Crystal & Space group & Case & Method & Average volume per atom [Å^3/atom] & measured \\
\hline
TaRh2B4 & Immm, no. 71 & -1.5% uniaxial strain along [001] & HISS & 9.2 & - \\
AgNCO & Cmcm & -0.8% biaxial strain in the (010) plane & rVV10 & 15.2 & - \\
PbCd2STe2 & P3m1, no. 156 & - & r2SCAN meta-GGA & 33.9 & - \\
Ba2LaNbO6 & C2/m, no. 12 & -2% uniaxial strain along [100] & PET-MAD-S 1.6 (machine-learned potential) & 16.0 & unstrained Ba2LaNbO6 (C2/m): volume = 15.61 Å³/atom (300 K, diffraction) \\
NbAu5 & Cmmm, no. 65 & - & DFT (PBEsol) & 17.1 & - \\
Cu3AuAg & C2/c, no. 15 & - & r2SCAN meta-GGA & 14.0 & - \\
LaTeF & P4/nmm, no. 129 & - & SOGGA & 22.4 & - \\
Rb2NaInI2Cl2 & P2/m, no. 10 & - & HSE06 hybrid DFT & 39.7 & - \\